DFT results

formula & symmetry & system & theory & remark & mean atomic volume [A^3/atom] & lab value \\
\hline
SnCuLa3Se7 & P6_3, no. 173 & - & PET-OMAD-S (machine-learned potential) & - & 26 & - \\
MnMoTa & Imma, no. 74 & - & DFT (PBEsol) & - & 15 & - \\
RuTa5 & C2/m, no. 12 & -1.5% (001) biaxial strain & r2SCAN meta-GGA & - & 17 & - \\
Zr6Hf2ON & Fm-3m, no. 225 & - & DFT (PBEsol) & - & 18 & - \\
CuAu2 & Cmcm, no. 63 & +2% (001) biaxial strain & PET-MAD-S 1.6 (machine-learned potential) & - & 16 & - \\
pseudocubic Si3P4 & P-43m & - & SCAN & - & 19 & - \\
PtZr2S6 & P-31m, no. 162 & - & HSE06+D3 & - & 22 & - \\
Al2MgP2 & P6_3/mmc, no. 194 & - & MACE-MPA-0 (machine-learned potential) & - & 20 & - \\
PdPt4FeAs & P4/mmm, no. 123 & - & DFT (PBEsol) & - & 15 & - \\
As9Se4S2 & P-1, no. 2 & - & DFT (PBEsol) & - & 21 & - \\
WMoSb3 & Cm, no. 8 & 4 GPa & DFT (PBEsol) & - & 20 & - \\
Li2MgSn & F-43m & - & revTPSS & - & 19 & - \\
AuAgBa4O6 & Cmcm, no. 63 & 20 GPa & PET-OMAD-S (machine-learned potential) & - & 15 & - \\
PtRhScMg & F-43m, no. 216 & - & r2SCAN meta-GGA & - & 16 & - \\
C5H8Te3 & C2/c & at 6 GPa & HSE06+D3 & - & 11 & - \\
Fe2Cu6GeS8 & P-4m2, no. 115 & - & MACE-MPA-0 (machine-learned potential) & not the ground state & 18 & - \\
chalcopyrite silver gallium sulfide & I-42d, no. 122 & - & r2SCAN meta-GGA & - & 21 & volume 21.15 Å³/atom (diffraction) \\
magnesium metagermanate & P2_1/m, no. 11 & 4 GPa & HSE06+D3 & - & 11 & MgGeO3 (C2/c) at ambient pressure: volume 10.88 Å³/atom (293 K, diffraction) \\
CuMnSc2Si4 & Amm2, no. 38 & +2.4% (001) biaxial strain & r2SCAN meta-GGA & - & 15 & - \\
PtCo2Fe & P4/mmm, no. 123 & - & MACE-MPA-0 (machine-learned potential) & - & 13 & - \\
BeSe2 & Pa-3, no. 205 & 2 GPa & HSE06 hybrid DFT & - & 17 & - \\
Ga6NP4As & P3m1, no. 156 & - & DFT (PBEsol) & - & 19 & - \\
Al3B2P5 & I-4m2, no. 119 & - & DFT (PBEsol) & - & 17 & - \\
RhCo2Ni8 & C2/m & -2.4% biaxial strain in the (010) plane & PET-OMat-S (machine-learned potential) & - & 11 & - \\